compound; symmetry; system; measured; theory; volume per atom [Å³ per atom]
delafossite copper aluminum oxide; R-3m, #166; -0.8% biaxial strain parallel to (0001); unstrained CuAlO2 (R-3m): volume = 10.04 Å³/atom (diffraction); PET-OMat-S (machine-learned potential); 10.1
cubic lanthanum gallate; -; at p = 6 GPa; LaGaO3 (Pnma) at ambient pressure: volume = 11.74 Å³/atom (diffraction); r2SCAN meta-GGA; 11.4
Al4PAs3; Pmm2, #25; -0.8% biaxial strain parallel to (001); -; r2SCAN meta-GGA; 22.0
SrAl2NbO6; I-42m, #121; -; -; SevenNet-0 (machine-learned potential); 10.4